First-principles data

We ran optB88-vdW on W2Mo2Se5Te3 [P3m1, no. 156] (remark: doubtful: the gap is so narrow that the bands may be inverted) and found that its effective mass of electrons is 0.85 m0. We ran r²SCAN+D3(BJ) on SnPtS4 [P3m1] and found that its effective mass of electrons is 0.53 m0. We ran PBE on ordered Hf0.5Zr0.5O2 [I4_1/a, no. 88] (strained +3% in shear between [110] and [001]) and found that its E(ε) − E(0) is 0.440 meV atom⁻¹ and its shearing stress is 0.392 GPa. When Na2La2Si3O10 [I4/mmm, no. 139] (-1.6% biaxial strain parallel to (001)) is calculated with B3LYP, the calculated Eg is 4.49 eV. When InN (-1.2% biaxial strain parallel to (0001)) is calculated with GFN1-xTB (tight binding), the lowest zone-center optical phonon frequency (negative if imaginary) is 67.89 1/cm. We ran PBEsol on SrNaInHg [P4/nmm, no. 129] and found that its near-Fermi-level density of states (DOS, window half-width ≈ 0.2 eV) is 0.596 states/eV per atom. We ran rSCAN on TaVCN [Pmm2] (-0.75% uniaxial strain along [100]) and found that its calculated Eg is 0.00 eV. When SnSi7C8 [R3m] (-0.5% uniaxial strain along [0001]) is calculated with PBE (remark: doubtful: the gap is so narrow that the bands may be inverted), the harmonic mean of the directional hole effective masses is 0.619 m0. When YAlS3 [R32, no. 155] is calculated with PBEsol, the effective mass of electrons is 0.67 m0. We ran MS2 on tetragonal WSi2 [I4/mmm] and found that its average volume per atom is 13.3 Å³/atom. As measured, it has a volume of 13.48 Å³/atom (diffraction). We ran PBE on CdZnS2 [P-6m2] (started as Amm2) and found that its ΔE (vs. P-6m2 phase) is 0.00 meV atom⁻¹. When NbMoCo6 [P-6m2] (-3.6% uniaxial strain along [11-20]) is calculated with BLYP, the near-Fermi-level density of states (DOS, window half-width ≈ 0.2 eV) is 0.904 states/eV per atom, the spin polarization near the Fermi level is 8.64 % and the largest local spin magnetic moment μ_spin is 0.371 Bohr magnetons. We ran GW (G₀W₀@PBE) on K2PdC2 [P-3m1, no. 164] and found that its calculated Eg is 2.11 eV. In the lab, it shows an optical gap of 2.55 eV (at the absorption edge's inflection point, at an unstated temperature, by diffuse reflectance, on a powder). When TaVB2 [R-3m] is calculated with LDA (remark: doubtful: it includes the strain energy of another functional's geometry), the E_form is -0.49 eV/atom. We ran PBE+D3(BJ) on VMoS2Se2 [P-6m2, no. 187] (P = 3 GPa) and found that its magnetic moment is 0.13 μ_B/atom. We ran PBEsol on Pt4HfSi3 [Pm, no. 6] and found that its E_form is -0.76 eV/atom.